Computed values

According to PET-MAD-S 1.6 (machine-learned potential), rock-salt cadmium oxide has a polycrystalline shear modulus in the Voigt-Reuss-Hill approximation of 54.77 GPa, a Hill Young's modulus EH of 146.2 GPa, a second-order elastic constant C11 of 220.2 GPa, a second-order elastic constant C12 of 111.5 GPa, a second-order elastic constant C44 of 55.05 GPa and a Hill-averaged Poisson ratio of 0.335.
At the PET-OMAD-S (machine-learned potential) level, monoclinic Al3Cu4 in C2/m shows a polycrystalline shear modulus in the Voigt-Reuss-Hill approximation of 47.48 GPa, a Hill Young's modulus EH of 125.8 GPa, a Hill-averaged Poisson ratio of 0.324, a longitudinal sound speed in the polycrystalline material of 5.424 km s⁻¹, an isotropic aggregate VS of 2.766 km s⁻¹ and a Debye temperature derived from elastic moduli of 394.4 K.
According to PBE+D3(BJ), HfTiN2Cl2 in P21/m has a polycrystalline shear modulus in the Voigt-Reuss-Hill approximation of 33.61 GPa, a Hill Young's modulus EH of 80.71 GPa and a Hill-averaged Poisson ratio of 0.201.
At the SevenNet-l3i5+D3(BJ) (machine-learned potential) level, tetragonal InGe2NbO8 in I-4m2 shows a polycrystalline shear modulus in the Voigt-Reuss-Hill approximation of 68.97 GPa, a Hill Young's modulus EH of 184.7 GPa, a second-order elastic constant C11 of 319.3 GPa, a second-order elastic constant C12 of 81.49 GPa, a second-order elastic constant C13 of 136.3 GPa and a second-order elastic constant C33 of 402.1 GPa.
At the PET-OMat-S (machine-learned potential) level, TiSnP2N6 in Imm2 shows a polycrystalline shear modulus in the Voigt-Reuss-Hill approximation of 71.62 GPa, a Hill Young's modulus EH of 187.7 GPa, a max. Γ phonon freq. (computed cell) of 1049 cm-1, a ΔE_mix vs. Amm2 TiPN3 and Amm2 SnPN3 of 9.476 meV atom⁻¹, a Hill-averaged Poisson ratio of 0.310 and a longitudinal sound speed in the polycrystalline material of 8.253 km s⁻¹.
According to PET-OMat-S (machine-learned potential), tetragonal niobium tetratelluride in P4/mcc has a polycrystalline shear modulus in the Voigt-Reuss-Hill approximation of 12.52 GPa, a Hill Young's modulus EH of 32.50 GPa, a second-order elastic constant C11 of 48.78 GPa, a second-order elastic constant C12 of 12.81 GPa, a second-order elastic constant C13 of 19.65 GPa and a second-order elastic constant C33 of 39.99 GPa.
At the r2SCAN level, rhombohedral GaBP2 in R3m shows a polycrystalline shear modulus in the Voigt-Reuss-Hill approximation of 85.96 GPa, a Hill Young's modulus EH of 205.6 GPa, a second-order elastic constant C11 of 219.0 GPa, a second-order elastic constant C12 of 50.69 GPa, a second-order elastic constant C13 of 47.70 GPa and a second-order elastic constant C33 of 290.9 GPa.
As measured, AgCl (Fm-3m) has a shear modulus of 7.1 GPa, a Young's modulus of 20 GPa, a C11 of 60 GPa (NaCl structure), a C12 of 36.1 GPa (cubic, single crystal, 298 K), a C44 of 6.892 GPa (single crystal, 20 K, ultrasonic) and a Poisson's ratio of 0.413 (rock salt, 300 K, Hill average of single-crystal constants, ultrasonic pulse). At the PBE level, rock-salt silver chloride in Fm-3m shows a polycrystalline shear modulus in the Voigt-Reuss-Hill approximation of 6.77 GPa, a Hill Young's modulus EH of 19.29 GPa, a second-order elastic constant C11 of 52.67 GPa, a second-order elastic constant C12 of 37.05 GPa, a second-order elastic constant C44 of 6.16 GPa and a Hill-averaged Poisson ratio of 0.424.
According to PBE+D3(BJ), orthorhombic In2PBr in Pmn2_1 has a polycrystalline shear modulus in the Voigt-Reuss-Hill approximation of 9.74 GPa, a Hill Young's modulus EH of 24.80 GPa and a Hill-averaged Poisson ratio of 0.273.
At the GFN1-xTB (tight binding) level, monoclinic PtNiCo2Si8 in P2/m shows a polycrystalline shear modulus in the Voigt-Reuss-Hill approximation of 14.09 GPa, a Hill Young's modulus EH of 40.79 GPa, a max. Γ phonon freq. (computed cell) of 380.6 cm-1, a Hill-averaged Poisson ratio of 0.447, a longitudinal sound speed in the polycrystalline material of 5.152 km s⁻¹ and an isotropic aggregate VS of 1.594 km s⁻¹.
At the PET-OMat-S (machine-learned potential) level, tetragonal Pd3RhCoFe5 in P4mm shows a polycrystalline shear modulus in the Voigt-Reuss-Hill approximation of 61.23 GPa, a Hill Young's modulus EH of 161.9 GPa, a max. Γ phonon freq. (computed cell) of 242.9 cm-1 and a ΔE_mix vs. P4/mmm Fe5Co2Pd3 and P4/mmm Fe5Rh2Pd3 of -0.096 meV atom⁻¹.
According to PBEsol, tetragonal SnLiKN2 in P-4m2 has a polycrystalline shear modulus in the Voigt-Reuss-Hill approximation of 20.46 GPa, a Hill Young's modulus EH of 54.94 GPa, a second-order elastic constant C11 of 132.8 GPa and a second-order elastic constant C12 of 35.92 GPa.
According to PET-OMat-S (machine-learned potential), tetragonal In2Ni in I4/mcm has a polycrystalline shear modulus in the Voigt-Reuss-Hill approximation of 21.14 GPa, a Hill Young's modulus EH of 56.47 GPa, a second-order elastic constant C11 of 105.4 GPa, a second-order elastic constant C12 of 61.40 GPa, a second-order elastic constant C13 of 43.62 GPa and a second-order elastic constant C33 of 54.04 GPa.
Experiment gives GaSb (F-43m) a shear modulus of 34.2 GPa (isotropic average of measured elastic constants), a Young's modulus of 85 GPa (polycrystal, 298 K), a C11 of 88.34 GPa (cubic), a C12 of 40.23 GPa (cubic), a C44 of 43.16 GPa (single crystal, 298 K) and a Poisson's ratio of 0.3 (sphalerite). At the PBE+D3(BJ) level, zinc-blende GaSb in F-43m (remark: doubtful) shows a polycrystalline shear modulus in the Voigt-Reuss-Hill approximation of 8.05 GPa, a Hill Young's modulus EH of 22.89 GPa, a second-order elastic constant C11 of 70.60 GPa, a second-order elastic constant C12 of 38.51 GPa, a second-order elastic constant C44 of 4.87 GPa and a Hill-averaged Poisson ratio of 0.422.
According to MACE-MPA-0 (machine-learned potential), rhombohedral TiKSe2 in R3m has a polycrystalline shear modulus in the Voigt-Reuss-Hill approximation of 23.97 GPa, a Hill Young's modulus EH of 60.44 GPa, a second-order elastic constant C11 of 66.75 GPa, a second-order elastic constant C12 of 23.50 GPa, a second-order elastic constant C13 of 28.43 GPa and a second-order elastic constant C33 of 89.52 GPa.
According to PET-OMat-S (machine-learned potential), tetragonal In2CaSi2 in P4mm has a polycrystalline shear modulus in the Voigt-Reuss-Hill approximation of 22.41 GPa, a Hill Young's modulus EH of 57.16 GPa, a second-order elastic constant C11 of 70.66 GPa, a second-order elastic constant C12 of 30.32 GPa, a second-order elastic constant C13 of 27.14 GPa and a second-order elastic constant C33 of 70.83 GPa.
According to SevenNet-l3i5 (machine-learned potential), orthorhombic MoSi2C3 in Imm2 has a polycrystalline shear modulus in the Voigt-Reuss-Hill approximation of 74.74 GPa, a Hill Young's modulus EH of 204.1 GPa, a Hill-averaged Poisson ratio of 0.365, a longitudinal sound speed in the polycrystalline material of 8.714 km s⁻¹, an isotropic aggregate VS of 4.016 km s⁻¹ and a Debye temperature derived from elastic moduli of 601.4 K.
According to MACE-MPA-0 (machine-learned potential), rhombohedral InAgGe2O6 in R-3 has a polycrystalline shear modulus in the Voigt-Reuss-Hill approximation of 22.09 GPa, a Hill Young's modulus EH of 60.32 GPa, a second-order elastic constant C11 of 237.2 GPa, a second-order elastic constant C12 of 89.24 GPa, a second-order elastic constant C13 of 23.93 GPa and a second-order elastic constant C33 of 69.84 GPa.
According to SevenNet-l3i5 (machine-learned potential), tetragonal ZrHfGe2O8 in I-4m2 has a polycrystalline shear modulus in the Voigt-Reuss-Hill approximation of 83.45 GPa, a Hill Young's modulus EH of 219.3 GPa, a second-order elastic constant C11 of 344.6 GPa, a second-order elastic constant C12 of 74.64 GPa, a second-order elastic constant C13 of 134.5 GPa and a second-order elastic constant C33 of 421.2 GPa.
According to EAM (force field), CsCl-type WTa has a polycrystalline shear modulus in the Voigt-Reuss-Hill approximation of 103.2 GPa, a Hill Young's modulus EH of 271.1 GPa, a ΔE_mix vs. Im-3m Ta and Im-3m W of 8.893 meV atom⁻¹, a Hill-averaged Poisson ratio of 0.314, a longitudinal sound speed in the polycrystalline material of 4.590 km s⁻¹ and an isotropic aggregate VS of 2.390 km s⁻¹.
According to MACE-MPA-0 (machine-learned potential), orthorhombic PbZr2Si in Pmn2_1 has a polycrystalline shear modulus in the Voigt-Reuss-Hill approximation of 42.94 GPa, a Hill Young's modulus EH of 109.9 GPa, a Hill-averaged Poisson ratio of 0.280, a longitudinal sound speed in the polycrystalline material of 4.169 km s⁻¹, an isotropic aggregate VS of 2.303 km s⁻¹ and a Debye temperature derived from elastic moduli of 275.1 K.
According to PET-OMat-S (machine-learned potential), Ga6As3PN2 in P1 has a polycrystalline shear modulus in the Voigt-Reuss-Hill approximation of 52.84 GPa, a Hill Young's modulus EH of 131.4 GPa, a max. Γ phonon freq. (computed cell) of 522.8 cm-1, a ΔE_mix vs. Cmc21 Ga3P2N and Cmc21 Ga3As2N of 3.264 meV atom⁻¹, a Hill-averaged Poisson ratio of 0.243 and an empirically predicted hardness HV of 7.979 GPa.
At the MACE-MPA-0 (machine-learned potential) level, La4Hf2ZrO12 in R-3 shows a polycrystalline shear modulus in the Voigt-Reuss-Hill approximation of 70.95 GPa, a Hill Young's modulus EH of 182.7 GPa, a second-order elastic constant C11 of 287.5 GPa, a second-order elastic constant C12 of 131.8 GPa, a second-order elastic constant C13 of 90.11 GPa and a second-order elastic constant C33 of 161.7 GPa.
At the PET-OMat-S (machine-learned potential) level, Hg4SeTeS2 in Pmm2 shows a polycrystalline shear modulus in the Voigt-Reuss-Hill approximation of 11.44 GPa, a Hill Young's modulus EH of 31.48 GPa, a max. Γ phonon freq. (computed cell) of 236.7 cm-1, a ΔE_mix vs. Pmm2 Hg4SeTe3 and Pmm2 Hg4SeS3 of 12.23 meV atom⁻¹, a Hill-averaged Poisson ratio of 0.375 and a longitudinal sound speed in the polycrystalline material of 2.791 km s⁻¹.
At the GFN1-xTB (tight binding) level, CuAu-ordered GaInP2 shows a polycrystalline shear modulus in the Voigt-Reuss-Hill approximation of 31.08 GPa, a Hill Young's modulus EH of 81.59 GPa, a max. Γ phonon freq. (computed cell) of 335.1 cm-1, a ΔE_mix vs. F-43m InP and F-43m GaP of -126 meV atom⁻¹, a Hill-averaged Poisson ratio of 0.313 and a longitudinal sound speed in the polycrystalline material of 5.179 km s⁻¹.
According to PET-MAD-S 1.6 (machine-learned potential), trigonal TiSiC2 in P3m1 has a polycrystalline shear modulus in the Voigt-Reuss-Hill approximation of 97.65 GPa, a Hill Young's modulus EH of 249.7 GPa, a second-order elastic constant C11 of 354.4 GPa, a second-order elastic constant C12 of 128.9 GPa, a second-order elastic constant C13 of 125.6 GPa and a second-order elastic constant C33 of 246.4 GPa.
In experiments on GaAs (F-43m), the shear modulus is 46.6 GPa, the Young's modulus is 117 GPa, the C11 is 118.77 GPa (β-ZnS type, single crystal, 298 K), the C12 is 53.4 GPa (cubic, 298 K), the C44 is 59.4 GPa (at room temperature, on a single crystal) and the Poisson's ratio is 0.24. According to PBEsol, zinc-blende gallium arsenide has a polycrystalline shear modulus in the Voigt-Reuss-Hill approximation of 43.21 GPa, a Hill Young's modulus EH of 107.3 GPa, a second-order elastic constant C11 of 109.4 GPa, a second-order elastic constant C12 of 49.16 GPa, a second-order elastic constant C44 of 55.00 GPa and a Hill-averaged Poisson ratio of 0.242.
According to PET-OMAD-S (machine-learned potential), AlInGa2Sb4 in P-42m has a polycrystalline shear modulus in the Voigt-Reuss-Hill approximation of 25.71 GPa, a Hill Young's modulus EH of 65.54 GPa, a max. Γ phonon freq. (computed cell) of 305.1 cm-1, a ΔE_mix vs. P-43m Al3InSb4 and P-43m InGa3Sb4 of 1.893 meV atom⁻¹, a Hill-averaged Poisson ratio of 0.275 and an empirically predicted hardness HV of 3.883 GPa.
At the PET-MAD-S 1.6 (machine-learned potential) level, In2GaAl3P6 in Cm shows a polycrystalline shear modulus in the Voigt-Reuss-Hill approximation of 40.20 GPa, a Hill Young's modulus EH of 102.1 GPa, a max. Γ phonon freq. (computed cell) of 417.0 cm-1, a ΔE_mix vs. R3m GaAlP2 and R3m InAlP2 of -2.013 meV atom⁻¹, a Hill-averaged Poisson ratio of 0.270 and an empirically predicted hardness HV of 6.070 GPa.
According to PET-OMat-S (machine-learned potential), L10 NiPd in P4/mmm has a polycrystalline shear modulus in the Voigt-Reuss-Hill approximation of 65.63 GPa, a Hill Young's modulus EH of 175.0 GPa, a Hill-averaged Poisson ratio of 0.334, a longitudinal sound speed in the polycrystalline material of 5.024 km s⁻¹, an isotropic aggregate VS of 2.511 km s⁻¹ and a Debye temperature derived from elastic moduli of 355.1 K.
According to PBE, tetragonal Li2AgNaS2 in P-4m2 has a polycrystalline shear modulus in the Voigt-Reuss-Hill approximation of 15.18 GPa, a Hill Young's modulus EH of 40.65 GPa, a ΔE_mix vs. F-43m NaLiS and F-43m AgLiS of 3.277 meV atom⁻¹, a Hill-averaged Poisson ratio of 0.339, a longitudinal sound speed in the polycrystalline material of 4.522 km s⁻¹ and an isotropic aggregate VS of 2.230 km s⁻¹.
According to PET-OMat-S (machine-learned potential), monoclinic NiFeSi2 in P2_1 has a polycrystalline shear modulus in the Voigt-Reuss-Hill approximation of 109.6 GPa, a Hill Young's modulus EH of 279.4 GPa, a Hill-averaged Poisson ratio of 0.274, a longitudinal sound speed in the polycrystalline material of 7.410 km s⁻¹, an isotropic aggregate VS of 4.133 km s⁻¹ and a Debye temperature derived from elastic moduli of 615.3 K.